{"compound": "NiFe7", "space_group": "Pmmm, #47", "method": "LDA", "magnetic moment [μB/atom]": 2.15}
{"compound": "NiPtCoFe", "space_group": "Pmmm, #47", "system": "uniaxial strain ε = +1.5% along [010]", "method": "WC", "magnetic moment [μB/atom]": 1.39, "experiment": "unstrained NiPtCoFe (alloy, Fm-3m): saturation moment per atom = 1.452 μB (50 K, isothermal magnetization)"}
{"compound": "CuLaSb2O7Cl", "space_group": "P4/mmm, #123", "method": "revTPSS", "magnetic moment [μB/atom]": 0.09}
{"compound": "Ni7Ge", "space_group": "P-6m2, #187", "system": "(0001) in-plane biaxial strain of +2.4%", "method": "HISS", "remark": "doubtful: the cell isn't fully relaxed", "magnetic moment [μB/atom]": 0.67}
{"compound": "MnMg2Br6", "space_group": "R-3, #148", "method": "vdW-DF-C09", "magnetic moment [μB/atom]": 0.56}
{"compound": "Ni5Li", "space_group": "Cmmm, #65", "method": "PBEsol+SOC", "magnetic moment [μB/atom]": 0.43}
{"compound": "L12 CoNi3", "space_group": "Pm-3m", "method": "r²SCAN", "remark": "doubtful: the run may have ended in a false, metastable or unconverged electronic or spin state", "magnetic moment [μB/atom]": 1.05, "experiment": "CoNi3 (Fm-3m): saturation moment per atom = 0.9 μB (extrapolated to 0 K and infinite field, magnetic induction)"}
{"compound": "MnBa2O3", "space_group": "P-3m1, #164", "system": "under 16 GPa pressure", "method": "HSE03", "magnetic moment [μB/atom]": 0.83}
{"compound": "Mn5Mo2", "space_group": "I4/mmm", "method": "HSE03", "magnetic moment [μB/atom]": 2.95}
{"compound": "TaMnCu6", "space_group": "P4/mmm", "method": "r²SCAN", "magnetic moment [μB/atom]": 0.53}
{"compound": "CrAg3", "space_group": "I4/mmm", "method": "r²SCAN", "magnetic moment [μB/atom]": 1.12}
{"compound": "SnAlMn", "space_group": "P4/nmm, #129", "system": "up-down-up-down spin configuration", "method": "GGA-PBEsol", "magnetic moment [μB/atom]": 0.00}